DFT results

* ordered Sn0.375Ge0.625 (P3m1, No. 156), under uniaxial strain of +1% in the [1-100] direction: GFN1-xTB (tight binding) volume 27 Å³/atom
* FeCl2 (R-3m): r2SCAN+rVV10 volume 21 Å³/atom; vs measured: volume = 21.91 Å³/atom (diffraction)
* In3AlAs3Bi (R3m, No. 160): PET-OMat-S (machine-learned potential) volume 30 Å³/atom
* Mg2SbCl (P3m1): DFT-PBEsol volume 27 Å³/atom
* GeSb2S4 (R3m, No. 160), ε_biax = +0.75% in the (0001) plane: DFT (LDA) volume 22 Å³/atom
* FeAlO3 (R-3): SevenNet-l3i5 (machine-learned potential) volume 10 Å³/atom; vs measured: FeAlO3 (Pna21): volume = 9.85 Å³/atom (298 K, diffraction)
* HfZr5N6 (Cm, No. 8), ε_biax = -2.4% in the (001) plane: PET-MAD-S 1.6 (machine-learned potential) volume 12 Å³/atom
* MgZn5O6 (P3m1), +1.5% biaxial strain in the (10-10) plane: rigid-ion Morse (force field) volume 12 Å³/atom
* MgLa2WO6 (R-3, No. 148), ε_biax = +3.6% in the (11-20) plane: DFT-r2SCAN volume 13 Å³/atom
* Ag3Cu3SnSb (Pmm2, No. 25), at 8 GPa: DFT-PBEsol volume 15 Å³/atom
* ordered In0.5Ga0.5P (Cm, No. 8): SevenNet-0+D3(BJ) (machine-learned potential) volume 23 Å³/atom
* ordered Ge0.2Si0.8C (R3m, No. 160), ε_biax = -1.5% in the (0001) plane: GFN1-xTB (tight binding) volume 11 Å³/atom